Calculated properties

## Y2PtAg (space group Fm-3m)
GGA-PBEsol results
volume per atom: 21.6 Å3/atom

## CsTlO (space group P3m1)
r2SCAN+rVV10 results
volume per atom: 26.1 Å3/atom

## monoclinic KVCl6 (space group C2/c, #15)
r2SCAN+rVV10 results
volume per atom: 23.9 Å3/atom

## rhombohedral ScRhO3 (space group R-3, #148)
r2SCAN+rVV10 results
volume per atom: 11.1 Å3/atom

## trigonal MgGa2Se4 (space group P-3m1, #164)
r2SCAN+rVV10 results
volume per atom: 24.0 Å3/atom

## tetragonal ThNCl (space group P4/nmm, #129)
r²SCAN results
volume per atom: 19.5 Å3/atom

## orthorhombic Li3MgCd2P3 (space group Imm2, #44)
GGA-PBEsol results
volume per atom: 18.1 Å3/atom

## LiSr2(BO3)F2 (space group P-421m)
r²SCAN results
volume per atom: 12.2 Å3/atom

## tetragonal NaInBr2 (space group P4/mmm, #123)
r2SCAN+rVV10 results
volume per atom: 31.5 Å3/atom

## vacancy-ordered double perovskite Rb2SnBr6
r2SCAN+rVV10 results
volume per atom: 33.0 Å3/atom

## triclinic ordered Cs0.5K0.5TaS3 (space group P1, #1)
r²SCAN results
volume per atom: 29.4 Å3/atom

## Ac3Ir (space group P-6m2)
r²SCAN results
volume per atom: 38.8 Å3/atom

## monoclinic Nd2Ti3O9 (space group C2/m, #12)
GGA-PBEsol results
volume per atom: 12.2 Å3/atom

## rhombohedral Li2NiAl3 (space group R-3m, #166)
GGA-PBE results
volume per atom: 15.7 Å3/atom

## orthorhombic NaSrNi2N2 (space group Pmmm, #47)
r²SCAN results
volume per atom: 16.0 Å3/atom

## orthorhombic CaNiZn2 (space group Cmcm, #63)
r²SCAN results
volume per atom: 17.9 Å3/atom

## LiSr4N2F3 (space group C2/m)
r²SCAN results
volume per atom: 18.1 Å3/atom

## trigonal Ni2ZrTe2 (space group P-3m1, #164)
GGA-PBE results
volume per atom: 23.6 Å3/atom

## Ba2Al2GeSi (space group Imm2)
r2SCAN+rVV10 results
volume per atom: 27.8 Å3/atom

## CuAu-ordered CuInS2
r²SCAN results
volume per atom: 21.3 Å3/atom
experimental value: CuInS2 (I-42d): volume = 21.22 Å³/atom (diffraction)

## orthorhombic CaNiGa2 (space group Cmcm, #63)
r²SCAN results
volume per atom: 18.7 Å3/atom
experimental value: volume = 18.29 Å³/atom (293 K, diffraction)

## rhombohedral BaAg4Sb2 (space group R-3m, #166)
r²SCAN results
volume per atom: 24.8 Å3/atom

## Sr2MgMoO6 (space group I4/m)
HSE results
volume per atom: 12.2 Å3/atom
experimental value: Sr2MgMoO6 (P-1): volume = 12.27 Å³/atom (diffraction)

## triclinic CaP3 (space group P-1, #2)
r2SCAN+rVV10 results
volume per atom: 20.0 Å3/atom

## antiperovskite Ni3InC
GGA-PBEsol results
volume per atom: 11.2 Å3/atom

## orthorhombic RbZn2AsTe (space group Pnma, #62)
HSE results
volume per atom: 27.0 Å3/atom

## orthorhombic NbO2Cl (space group Ama2, #40)
r2SCAN+rVV10 results
volume per atom: 18.2 Å3/atom

## orthorhombic Zn2PCl (space group Pna21, #33)
r²SCAN results
volume per atom: 22.0 Å3/atom

## orthorhombic UWB4 (space group Cmmm, #65)
r²SCAN results
volume per atom: 10.6 Å3/atom

## monoclinic Li4CrO5 (space group C2/c, #15)
r²SCAN results
volume per atom: 9.4 Å3/atom

## orthorhombic HoVO3 (space group Pnma, #62)
r²SCAN results
volume per atom: 11.1 Å3/atom
experimental value: volume = 11.35 Å³/atom (diffraction)

## orthorhombic YB3O6 (space group Ibam, #72)
r2SCAN+rVV10 results
volume per atom: 9.7 Å3/atom